I-copper tungsten selenide; PBE; heat of formation: -0.34 eV per atom
Hg3Te2Cl2 (I213); PBE; heat of formation: -0.43 eV per atom
Ca2Mn2PdAs3 (P63/mmc); r2SCAN; max. atomic moment: 4.01 μB; magnetization: 0.00 T; Fermi-level spin polarization magnitude: 0.0 %; energy of the lowest non-ferromagnetic order relative to the ferromagnetic state: -284.7 meV per magnetic atom
LaAgAu (Pnma); r2SCAN; D_calc: 10.17 g/cm3; cohesive energy: 4.04 eV per atom; density of states at the Fermi level: 0.61 per eV per atom
AlB4O6N (F-43m); PBE; total magnetic moment per atom: 0.00 μ_B/atom
enargite-type copper thiophosphate; r2SCAN; r2SCAN electronic dielectric constant: 8.66
PSI3 (P21/m); r2SCAN+rVV10; volume: 36.5 A^3/atom
LiBSe2 (I-42d); r2SCAN; heat of formation: -0.66 eV per atom
dolomite calcium magnesium carbonate (R-3); an optimally tuned hybrid (PBE-based); excess of the minimum direct energy gap over E_g as predicted by the optimally tuned hybrid: 0.53 eV; tuned short-range Hartree–Fock exchange fraction: 36.6 %; spread of the WF selected for tuning: 1.61 Å²
Li2SnS3 (C2/m); HSE06; calculated bandgap energy: 2.33 eV [observed: Li2SnS3 (monoclinic, C2/c): band gap 2.38 eV]
PbBiO2F (P-1); r2SCAN; heat of formation: -1.67 eV per atom
Na2CrCl4 (P21/c); r2SCAN+rVV10; D_calc: 2.60 g/cm3; formation energy ΔE_cp relative to the most competing phases: 7 meV/atom; cohesive energy: 3.45 eV per atom
LaYNi2O6 (R3), double counting: following, kelvin: 600; PBEsol+DMFT at 600 K, paramagnetic; PM-phase electronic gap within DMFT: 0.8 eV; DMFT long-time local moment along one axis in the paramagnetic state, maximum over sites: 1.6 μB; largest equal-time local moment along one axis in DMFT: 1.73 μB
Cr2AsO6 (P42/mnm); PBE; shear modulus μ: 115 GPa; elastic modulus (E): 294 GPa
Hg2PuF8 (C2); HSE06; calculated bandgap energy: 3.69 eV
cesium cyanide (CsCN) (R3m); r2SCAN+rVV10; D_calc: 3.62 g/cm3; formation energy ΔE_cp relative to the most competing phases: 100 meV/atom; cohesive energy: 4.85 eV per atom [observed: CsCN (cubic, Pm-3m): density 3.34 g/cm³ (298 K)]
RbLiBeF4 (P31c); HSE06; calculated direct band gap: 9.16 eV
CsOH (Cmc21); HSE06; calculated direct band gap: 5.43 eV
RbPdAuCl4 (P-1); r2SCAN+rVV10; volume: 26.8 A^3/atom
LaMgBeH7 (P41); HSE06; calculated direct band gap: 3.97 eV
Rb2NaGdCl6 (I4/m); r2SCAN+rVV10; D_calc: 3.20 g/cm3; formation energy ΔE_cp relative to the most competing phases: 13 meV/atom; cohesive energy: 3.96 eV per atom
strontium pyrotantalate (Sr2Ta2O7) (Cmcm); HSE06; volume: 14.0 A^3/atom [observed: Sr2Ta2O7 (Cmc21): volume 13.84 Å³/atom (diffraction)]
silver aluminum sulfide (AgAlS2) (Pmn21); HSE06; calculated direct band gap: 1.44 eV; D_calc: 3.79 g/cm3; formation energy ΔE_cp relative to the most competing phases: 167 meV/atom [observed: AgAlS2 (chalcopyrite, I-42d): band gap 3.13 eV, density 3.94 g/cm³]
Gd2Sn (P63/mmc); r2SCAN; heat of formation: -0.75 eV per atom
ZrSiAs (P4/nmm); PBE; heat of formation: -0.77 eV per atom
FeIrGeAs (P21/m); r2SCAN; total magnetic moment per atom: 0.00 μ_B/atom
BaLa2U2O10 (R-3m); r2SCAN; volume: 14.6 A^3/atom
CuSiO3 (Pmma); r2SCAN+rVV10; shear modulus μ: 30 GPa; elastic modulus (E): 78 GPa
RbCoCl3 (Pm-3m); r2SCAN+U fit to orders, Monte Carlo; Néel temperature from energy mapping: 192 K [observed: RbCoCl3 (CsNiCl3 type, P63/mmc): Néel temperature 28 K (approximate; upper of two magnetic transitions)]
chromium(II) fluoride (CrF2) (I4/mmm); r2SCAN; volume: 78.2 A^3/atom [observed: CrF2 (P21/c): volume 12.96 Å³/atom (diffraction)]
CaGa2N2 (P63/mmc); r2SCAN; D_calc: 5.23 g/cm3; formation energy ΔE_cp relative to the most competing phases: 9 meV/atom; cohesive energy: 4.24 eV per atom
Mg3B2O2 (R-3m); PBE; B_0: 146 GPa